Calculated properties

r2SCAN gives the Zr-Zn-Al compound Zr2ZnAl3 [No. 166] a volume of 17.3 Å3/atom.
r2SCAN predicts that InOI (indium oxide iodide) [No. 59] has a r2SCAN electronic dielectric constant of 4.82.
r²SCAN+rVV10 predicts that cubic cesium tribromogermanate [No. 221] has a theoretical EP at the smallest direct gap of 11.25 eV and a theoretical absorption onset relative to the band gap of 0.08 eV.
r²SCAN+D4 gives BiNbO4 (bismuth orthoniobate) [No. 15] a theoretical energy gap of 2.91 eV. In experiments on BiNbO4 (phase not stated), the band gap is 2.6 eV.
r2SCAN predicts that carobbiite (potassium fluoride) has an enthalpy of formation of -2.93 eV/atom. In experiments on KF (Fm-3m), the formation enthalpy is -568.7 kJ/mol (298 K, thermochemical table).
PBEsol gives Zr3CS2 [No. 166] an enthalpy of formation of -1.58 eV/atom.
r2SCAN predicts that NiAlSi2P4 [I-42m] has a theoretical energy gap of 0.00 eV.
an independent-particle absorption spectrum (r²SCAN+rVV10, shifted to HSE06's gap) predicts that Rb2CuTaS4 [Fddd] has a refractive-index anisotropy at 589 nm of 0.227, a refractive index at a wavelength of 589 nm of 2.26 and a theoretical absorption onset relative to the band gap of 0.35 eV.
phonons alone in r²SCAN, at 300 K gives the Th-Ga compound ThGa2 [No. 141] an electron MFP at room temperature from r²SCAN of 29.9 nm.
HSE06 gives strontium tin selenide (Sr2SnSe3) [No. 44] a theoretical direct gap Eg^dir of 2.33 eV and a theoretical fundamental gap including spin–orbit effects of 2.25 eV.
r²SCAN+rVV10 gives kawazulite (Bi2Te2Se) a volume of 33.4 Å3/atom.
HSE06 predicts that VNa2O2N [No. 20] has a theoretical direct gap Eg^dir of 2.94 eV.